Calculated properties

Within DFT-PBEsol, PbMgSSe [P4/mmm] is found to have a heat of formation of -0.82 eV per atom.

Within DFT-PBE, V3Fe3Sn2 [P-6m2] (+1.5% uniaxial strain along [0001]) is found to have a unit-cell edge length a of 5.534 Å, a lattice constant c of 4.472 Å, a density of 7.811 g/cm^3, a mean nearest-neighbour distance of 2.557 Å, a shortest Fe–neighbor distance in the first coordination shell of 2.475 Å and a distance from Fe to its farthest first-shell neighbor of 3.058 Å.

Within GFN1-xTB (tight binding), Al2Ga2P2AsSb [Cm] (-1% (100) biaxial strain) is found to have a mean atomic volume of 22.8 Å3/atom.

Cu3PO4F3 [R3] was studied in DFT-PBE, where its near-Fermi-level density of states (DOS, window half-width ≈ 0.4 eV) equals 0.508 states/eV per atom.

Within MACE-MPA-0 (machine-learned potential), Hf4TiC5 [Immm] (+1.6% biaxial strain parallel to (100), zero out-of-plane strain) is found to have a strain energy per atom of 12.60 meV atom⁻¹ and a mean in-plane stress (negative in compression) of 10.02 GPa.

Mo2SSe2Te [P3m1] (+0.5% (0001) biaxial strain) was studied in GW (G0W0 from LDA) (remark: doubtful), where its calculated direct gap Eg,dir equals 1.835 eV.

ceria (cerium(IV) oxide) [Fm-3m] (+1% (001) biaxial strain) was studied in DFT-HSE06, where its calculated direct gap Eg,dir equals 3.658 eV. In experiments on unstrained CeO2 (fluorite, Fm-3m), the smallest direct gap is 3.37 eV (powder, diffuse reflectance).

Within PET-MAD-S 1.6 (machine-learned potential), Ti3Nb3Al2C4 [P3m1] (uniaxially strained by -1% along [11-20]) is found to have a strain energy per atom of 1.322 meV atom⁻¹ and an applied uniaxial stress (σ > 0 for tension) of -3.271 GPa.

carobbiite (potassium fluoride) (uniaxially strained by -2% along [001]) was studied in DFT-PBEsol, where its electron effective mass equals 0.54 m0.

Cd4TeS3 [P-43m] (uniaxially strained by +1.6% along [111]) was studied in DFT-PBEsol, where its unit-cell edge length a equals 6.010 Å, its density equals 5.153 g/cm^3, its mean nearest-neighbour distance equals 2.578 Å, its shortest S–neighbor distance in the first coordination shell equals 2.551 Å, its distance from S to its farthest first-shell neighbor equals 2.561 Å and its average transverse strain equals -0.502 %.

Within DFT-r2SCAN, TiMoN2 [Cc] (+0.75% (100) biaxial strain) is found to have a near-Fermi-level density of states (DOS, window half-width ≈ 0.4 eV) of 0.377 states/eV per atom, a strain energy per atom of 1.895 meV atom⁻¹ and a mean in-plane stress (negative in compression) of 4.638 GPa.

Within PBE+D3(BJ), WMoSSe3 [P3m1] (-2.25% biaxial strain parallel to (0001), zero out-of-plane strain) is found to have a mean nearest-neighbour distance of 2.475 Å, a shortest W–neighbor distance in the first coordination shell of 2.403 Å and a distance from W to its farthest first-shell neighbor of 2.524 Å.